We ran PET-OMat-S (machine-learned potential) on Ta₂Ag (P3̄m1) and found that its arithmetic mean of the Voigt and Reuss shear moduli is 37.39 GPa, its E_VRH is 104.1 GPa, its C11 is 227.3 GPa, its C12 is 129.4 GPa, its C13 is 92.18 GPa and its C33 is 371.3 GPa. In experiments on LaScO3 (Pnma) at ambient pressure, the volume is 13.31 Å³/atom (diffraction). We ran rev-vdW-DF2 on LaScO₃ (P6̄m2) (at 3 GPa) and found that its V/N is 18.2 A^3/atom. When Zr₂NbCN₂ (I4mm) is calculated with PBEsol, the lowest q = 0 optical phonon frequency ν_opt (minus sign if imaginary) is 163.2 cm⁻¹. We ran PBE on NaLi₃I₄ (Pm3̄m) and found that its compression modulus is 18 GPa. When TeO₃ (R3̄c) is calculated with r²SCAN+D4, the computed minimum vertical band gap is 2.048 eV. We ran PBEsol on zincite (ZnO) (+2.25% uniaxial strain along [0001], other dimensions held) and found that its mean nearest-neighbour distance is 1.984 angstrom, its shortest bond length from Zn to its first coordination sphere is 1.984 angstrom and its longest Zn–X distance (X = first-shell neighbor) is 1.992 angstrom. We ran LDA on LaB₆ (Pm3̄m) and found that its computed bandgap is 0.00 eV. We ran PBEsol on LaSF (P4/nmm) (remark: without LO-TO splitting) and found that its maximum zone-center phonon frequency (no LO-TO splitting) is 335 cm⁻¹. We ran PET-OMat-S (machine-learned potential) on AlB2-type MgB₂ (P6/mmm) (remark: without LO-TO splitting) and found that its maximum zone-center phonon frequency (no LO-TO splitting) is 687 cm⁻¹. Measurements on Cs2PbCl6 (Fm-3m) find a volume of 31.39 Å³/atom (diffraction). When vacancy-ordered double perovskite Cs₂PbCl₆ (Fm3̄m) is calculated with r²SCAN, the V/N is 32.5 A^3/atom. When HfAl₂ (P6/mmm) is calculated with r²SCAN, the C33 is 211.1 GPa, the C44 is 91.84 GPa, the Hill-averaged Poisson ratio is 0.251, the longitudinal wave velocity of the polycrystalline aggregate is 5.388 km/s, the vt (polycrystal) is 3.107 km/s and the Debye temperature from elastic constants is 396.0 K. When AlB2-type YB₂ (-3.6% biaxial strain in the (0001) plane, other dimensions held) is calculated with r²SCAN, the density of states within about 0.2 eV of the Fermi energy is 0.300 states/eV per atom, the mean Fermi speed is 6.568 10⁵ m/s, the free-carrier plasma energy averaged over all directions is 5.569 eV, the in-plane Drude plasma frequency is 5.879 eV, the ωp ∥ c is 4.892 eV and the bulk resistivity × MFP, directional mean is 10.82 10⁻¹⁶ Ω m².